DFT results

Q: What does HSE06 on r2SCAN geometries give for a Ga atom (bonded to 4 O at 1.83 to 1.88 Å) in amorphous In-Ga oxide (In:Ga = 1:1) (defect-free, quenched sample 2) (remark: such values missed their lab check; a learned potential made the glass)?
A: The quadrupole coupling C_Q of ⁷¹Ga is 14.8 MHz.

Task: estimate the optB88-vdW//rev-vdW-DF2 result for the reaction CH2* → CH* + H* on Si-terminated Mo5Si3(110) (remark: the same calculation in rev-vdW-DF2 missed its lab check).
Answer: activation barrier from the adsorbed reactant 0.64 eV

Task: estimate the r2SCAN+rVV10 result for antipolar orthorhombic (Pbca) ZrO2 with Gd on 6.25% of the cation sites and compensating vacancies on 1.56% of the O sites (clamped to the polar phase's (001) plane at 0% biaxial strain, in its own lowest orientation, one quasi-random Zr30Gd2O63 cell).
Answer: volume per cation site 33.98 Å³ and mean in-plane stress (positive if tensile) -1.0 GPa

Q: What does PBEsol + Kubo-Greenwood give for aluminum atoms randomly occupying tantalum lattice sites in cubic tantalum monocarbide (space group #225) (12.0 per 100 lattice sites, or 24% of the Ta sites, atoms at rest, averaged over directions) (remark: not checked against measurements)?
A: The residual resistivity is 48.6 μΩ cm and the residual resistivity per defect concentration is 4.0 μΩ cm per % of sites.

In the lab, YNi2Si2 (I4/mmm) shows a = 3.963, c = 9.544 Å (powder X-ray diffraction).
Task: estimate the r²SCAN result for tetragonal YNi2Si2 (space group #139).
Answer: lattice constant a 3.948 Å and lattice constant c 9.491 Å

Q: What does scalar-relativistic PBE0 give for a homonuclear pair of neutral platinum atoms in isolation (lowest electronic state found, classical scattering by the repulsive part of the potential, by centre-of-mass energy) (remark: not checked against measurements)?
A: The momentum-transfer cross section (at 100 eV) is 5.56 Å², the momentum-transfer cross section (at 300 eV) is 3.76 Å², the momentum-transfer cross section (at 1000 eV) is 2.27 Å² and the momentum-transfer cross section (at 3000 eV) is 1.34 Å².

Q: What does LAK on r2SCAN geometries give for an O atom (bonded to 2 In and 1 Zn; 1.69 Å from the defect) at an O vacancy (charge +2; the missing O was bonded to 3 In and 1 Zn; nearest metals In at 2.2 Å, In at 2.4 Å, In at 2.8 Å, In at 3.3 Å and Zn at 3.5 Å) in reduced-density amorphous InGaZnO4 (ρ = 5.53 g cm⁻³) (remark: such values missed their lab check; a learned potential made the glass; includes a lasting rearrangement of the glass)?
A: The quadrupole coupling C_Q of ¹⁷O is 4.90 MHz.

Task: estimate the rev-vdW-DF2 result for the reaction TiCpCl3(g) + 3 Al(CH3)3(g) → TiAl(s) + AlCp(g) + AlCl3(g) + 9/4 C2H4(g) + 9/2 CH4(g) (remark: this method missed its lab check, putting depositions too far uphill).
Answer: electronic reaction energy 1.02 eV, reaction free energy with each gas at 1 bar (200 °C) -1.16 eV, reaction free energy with each gas at 1 bar (300 °C) -1.60 eV and reaction free energy with each gas at 1 bar (400 °C) -2.02 eV